r2SCAN predicts that sodium tantalum tungsten sulfide (NaTaWS4) (P2/m, No. 10) (spin-restricted) has an atomic volume of 18 Å³ per atom. HSE06 predicts that thallium hafnium fluoride (TlHfF5) (Cmcm, No. 63) has a theoretical band gap E_g of 5.1 eV. r²SCAN+U+V predicts that magnesium manganese iron fluoride (MgMnFeF6) (C2/m, No. 12) (element: Mn) has an average U value from linear response theory with r²SCAN of 4.45 eV and a metal–ligand ⟨V⟩ (LR, r2SCAN) of 1.25 eV. r2SCAN gives the (110) β1-ZnNi surface (P4/mmm, No. 123) (spin-restricted) a surface energy σ of 1.9 J m⁻². r²SCAN+rVV10 predicts that Cs2Ag2Cl5 (P4/mmm) has a crystal density of 4.11 g/cm³, an energy relative to competing phases of 7 meV per atom, a cohesive energy of the solid of 3.06 eV/atom and a density of states at the Fermi level of 0.23 per eV per atom. r2SCAN gives calcium uranium oxide (CaU3O10) (P1, No. 1) a crystal density of 6.62 g/cm³ and a cohesive energy of the solid of 6.65 eV/atom. PBE predicts that erbium nickel boride (ErNi2B2) (C2/c, No. 15) (spin-restricted) has an atomic volume of 12 Å³ per atom. r2SCAN gives magnesium tin phosphide (MgSnP2) (Pna21, No. 33) a magnetic moment per atom of 0.0 μ_B/atom. HSE06 gives Li2O2 (P-6m2) a theoretical band gap E_g of 3.9 eV. Experiment gives Li2O2 (P63/mmc) an optical gap of 3.0 eV (powder, 295 K, UV/Vis diffuse reflectance). r2SCAN predicts that niobium iron cobalt germanide (NbFeCoGe) (F-43m, No. 216) has a crystal density of 8.99 g/cm³, a cohesive energy of the solid of 5.09 eV/atom and a density of states at the Fermi level of 0.218 per eV per atom. r²SCAN+U+rVV10 predicts that cesium nickel palladium chloride (Cs2NiPdCl6) (Fm-3m, No. 225) has a theoretical minimum direct band gap of 0.97 eV. a learned potential, which relaxed it where DFT didn't predicts that sodium iron oxide (Na2Fe5O8) (P2/m, No. 10) has a volume of the structure optimised with an ML potential alone of 10.52 Å³ per atom, a formation energy (MLIP relaxation, no DFT) of -1.721 eV/atom and an energy relative to competing phases after MLIP-only relaxation of 55 meV per atom.